{"compound": "IrLa", "space_group": "R-3m", "method": "optB88-vdW", "volume [Å³ per atom]": 29.1}
{"compound": "Al3Mn4Si", "space_group": "P4/mmm", "system": "(001)-plane biaxial strain: +1.5%", "method": "PBEsol+SOC", "density of states within about 0.2 eV of the Fermi level [states/eV per atom]": 0.848, "largest spin moment on one atom [μB]": 1.941, "largest orbital moment on one atom, in size [μB]": 0.048}
{"compound": "L12 TaIr3", "space_group": "Pm-3m", "method": "GGA-PBEsol", "lowest optical phonon at the zone centre (negative if imaginary) [cm⁻¹]": 130.0}
{"compound": "Ag3PSe4", "space_group": "P-43m", "method": "HSE", "remark": "doubtful", "theoretical smallest direct gap [eV]": 0.944}
{"compound": "AuCa2N", "space_group": "R-3m", "method": "HSE", "mean electron effective mass [electron masses]": 0.20}
{"compound": "NbInO4", "space_group": "F-43m", "method": "HSE", "volume [Å³ per atom]": 29.1, "experimental value": "NbInO4 (P2/c): volume = 11.96 Å³/atom (diffraction)"}
{"compound": "RuTi3CN3", "space_group": "P4mm", "method": "HSE", "formation energy [eV per atom]": -1.12}
{"compound": "TiHfSi", "space_group": "P4/nmm", "system": "+2.4% strain along [110], no Poisson relaxation", "method": "GGA-PBEsol", "remark": "without LO-TO splitting", "highest zone-center phonon frequency [cm⁻¹]": 357}
{"compound": "LiSr2AuO4", "space_group": "P4/mmm", "method": "HSE03+SOC", "theoretical band gap [eV]": 2.72}
{"compound": "HfAl2ZnN4", "space_group": "I-42m", "method": "HSE", "formation energy [eV per atom]": -1.17}
{"compound": "AlHg2", "space_group": "P63mc", "method": "r²SCAN", "volume [Å³ per atom]": 22.8}
{"compound": "Sn3Pt2S8Se2", "space_group": "P3m1", "method": "PET-OMat-S+D3(BJ) (machine-learned potential)", "lowest optical phonon at the zone centre (negative if imaginary) [cm⁻¹]": 17.86}